{"formula": "MgBi2HfO6", "sg": "R3", "case": "shear strain of +4.5% between the [11-20] and [0001] directions", "xc": "SevenNet-0 (machine-learned potential)", "remark": "without LO-TO splitting", "highest zone-center phonon [cm⁻¹]": 661}
{"formula": "Sc3As2Se", "sg": "Immm", "xc": "PBEsol", "volume [Å³ per atom]": 19.8}
{"formula": "21R-SiC", "sg": "R3m", "xc": "PBEsol", "lowest optical phonon at the zone centre (negative if imaginary) [cm⁻¹]": 122.8, "mean lattice thermal conductivity at 300 K [W/(m K)]": 364.2, "lattice thermal conductivity across the c axis at 300 K [W/(m K)]": 406.1, "lattice thermal conductivity along the c axis at 300 K [W/(m K)]": 280.5, "mean lattice thermal conductivity at 300 K with a single isotope of each element [W/(m K)]": 409.6, "experiment": "SiC (4H, P63mc): thermal conductivity 345 W/(m K) (single crystal, along c, 300 K, semi-insulating); SiC (6H, P63mc): thermal conductivity 4.9 W/(cm K) (single crystal, in the basal plane, 300 K, n-type, N impurity 1e17 per cm3, longitudinal heat flow); SiC (hexagonal (listed as wurtzite), P63mc): thermal conductivity 4.9 W/(cm K)"}
{"formula": "ordered AlP0.6Sb0.4", "sg": "I-4m2", "xc": "PET-OMAD-S (machine-learned potential)", "remark": "without LO-TO splitting", "highest zone-center phonon [cm⁻¹]": 416}
{"formula": "Cd3GeI8", "sg": "R-3m", "case": "(0001) in-plane biaxial strain of -0.5%", "xc": "r²SCAN+rVV10", "lowest optical phonon at the zone centre (negative if imaginary) [cm⁻¹]": 38.71}
{"formula": "Sr2TlInCl2Br4", "sg": "Pm", "xc": "r2SCAN", "density [g/cm³]": 4.242, "mean distance to the nearest neighbour [Å]": 3.047, "lattice constant a [Å]": 7.702, "lattice constant b [Å]": 4.743, "lattice constant c [Å]": 9.485, "β of the conventional cell [°]": 90.64}
{"formula": "BaTi2As2O", "sg": "P4/mmm", "xc": "PBEsol", "volume [Å³ per atom]": 19.3}
{"formula": "ordered PbSi0.5Ge1.5", "sg": "Cm", "xc": "PET-OMAD-S (machine-learned potential)", "bulk modulus [GPa]": 48}
{"formula": "CaAg3Ga2", "sg": "Cmmm", "xc": "HSE06", "lowest optical phonon at the zone centre (negative if imaginary) [cm⁻¹]": 50.00}
{"formula": "Pd4Se", "sg": "P-421c", "case": "-3% biaxial strain in the (001) plane, other dimensions held", "xc": "PBEsol", "density of states within about 0.2 eV of the Fermi level [states/eV per atom]": 0.409, "energy relative to the unstrained cell [meV/atom]": 34.68, "mean in-plane stress, positive in tension [GPa]": -13.12}
{"formula": "beta′-MoO3", "xc": "r2SCAN", "static dielectric constant": 176.5, "experiment": "MoO3 (Pnma): static permittivity 18 (298 K, at 1-40 kHz)"}
{"formula": "Ca2Cu2PAs", "sg": "P-6m2", "case": "under uniaxial strain of +1.6% in the [1-100] direction, other dimensions fixed", "xc": "MACE-MPA-0 (machine-learned potential)", "remark": "without LO-TO splitting", "highest zone-center phonon [cm⁻¹]": 238}
{"formula": "brownmillerite Ba2In2O5", "case": "under uniaxial strain of +2.4% in the [100] direction", "xc": "PBEsol", "lowest optical phonon at the zone centre (negative if imaginary) [cm⁻¹]": 77.76}
{"formula": "rock-salt ZrN", "sg": "Fm-3m", "xc": "PET-OMAD-S (machine-learned potential)", "Poisson's ratio (Hill average)": 0.265, "longitudinal speed of sound in a polycrystal [km/s]": 7.513, "transverse speed of sound in a polycrystal [km/s]": 4.251, "elastic Debye temperature [K]": 618.7, "experiment": "Poisson's ratio 0.25, Debye temperature 515 K (calorimetric, heat capacity)"}
{"formula": "SrSi2-type BaSi2", "case": "(111) in-plane biaxial strain of +2%", "xc": "PBEsol", "energy relative to the unstrained cell [meV/atom]": 7.724, "mean in-plane stress, positive in tension [GPa]": 2.460}
{"formula": "D022 TaNi3", "xc": "HSE06", "remark": "without LO-TO splitting", "highest zone-center phonon [cm⁻¹]": 260}
{"formula": "B3PAsSb", "sg": "P3m1", "xc": "PET-MAD-S 1.6 (machine-learned potential)", "lowest optical phonon at the zone centre (negative if imaginary) [cm⁻¹]": 101.2, "mean lattice thermal conductivity at 300 K [W/(m K)]": 185.5, "lattice thermal conductivity across the c axis at 300 K [W/(m K)]": 229.3, "lattice thermal conductivity along the c axis at 300 K [W/(m K)]": 97.79, "mean lattice thermal conductivity at 300 K with a single isotope of each element [W/(m K)]": 214.8}
{"formula": "Co2AlSi2", "sg": "P-3m1", "case": "+2% biaxial strain in the (0001) plane", "xc": "r2SCAN", "lattice constant a [Å]": 3.971, "lattice constant c [Å]": 4.542, "density [g/cm³]": 5.381, "mean distance to the nearest neighbour [Å]": 2.271, "shortest distance from Al to its first shell of neighbours [Å]": 2.404, "longest distance from Al to its first shell of neighbours [Å]": 2.404}
{"formula": "chalcopyrite CuBS2", "xc": "r²SCAN+D3(BJ)", "lowest optical phonon at the zone centre (negative if imaginary) [cm⁻¹]": 104.8, "mean electronic relative permittivity": 7.816, "long-wavelength refractive index (mean over directions)": 2.796}
{"formula": "CaO", "sg": "P63mc", "xc": "r2SCAN", "static dielectric constant": 6.7, "experiment": "CaO (Fm-3m): static permittivity 11.8 (283 K, dielectric measurement at 2 MHz)"}
{"formula": "CaCdGe", "sg": "P4/nmm", "xc": "WC", "calculated band gap [eV]": 0.00}
{"formula": "CaLaS2", "sg": "R-3m", "case": "on the lattice of CaYS2", "xc": "SCAN", "density of states within about 0.2 eV of the Fermi level [states/eV per atom]": 0.340, "mean Fermi velocity [10⁵ m/s]": 6.292}
{"formula": "SrHfV2O8", "sg": "P-3m1", "xc": "r²SCAN+D3(BJ)", "formation energy [eV per atom]": -3.06}
{"formula": "MnFe2Pt3", "sg": "P4/mmm", "xc": "MS1", "remark": "not the ground state; doubtful: it includes the strain energy of another functional's geometry", "formation energy [eV per atom]": -0.33}
{"formula": "KAuTe2", "sg": "P4/mbm", "xc": "LDA", "remark": "doubtful: it includes the strain energy of another functional's geometry", "formation energy [eV per atom]": -0.46}
{"formula": "Mg2Pt4Ag2B", "sg": "I4/mmm", "xc": "r2SCAN", "resistivity from phonons at 300 K (in the basal plane) [μΩ cm]": 9.372, "resistivity from phonons at 300 K (along c) [μΩ cm]": 6.665, "electron-phonon coupling constant λ": 0.211, "electrons' mean free path at 300 K [nm]": 19.77}
{"formula": "Fe5Al4Si", "sg": "P4/mmm", "case": "-3% biaxial strain in the (110) plane", "xc": "PET-OMat-S (machine-learned potential)", "energy relative to the unstrained cell [meV/atom]": 26.30, "mean in-plane stress, positive in tension [GPa]": -13.08}
{"formula": "Ca2ZnGa3Al4", "sg": "P-4m2", "xc": "HISS", "density of states within about 0.2 eV of the Fermi level [states/eV per atom]": 0.145}
{"formula": "Sr2N2H", "sg": "C2/c", "xc": "HSE06", "remark": "doubtful: the k-mesh, or the interpolation on it, may be too coarse", "density of states within about 0.2 eV of the Fermi level [states/eV per atom]": 0.176}
{"formula": "Zr2TiSiO8", "sg": "Imm2", "xc": "PBEsol0", "calculated band gap [eV]": 4.69}
{"formula": "WMo2Cr", "sg": "P4mm", "xc": "HSE06", "density of states within about 0.4 eV of the Fermi level [states/eV per atom]": 0.370}
{"formula": "α-quartz SiO2", "sg": "P3221", "xc": "HSE06", "calculated band gap [eV]": 7.67, "experiment": "band gap 9.0 eV (quartz, approximate)"}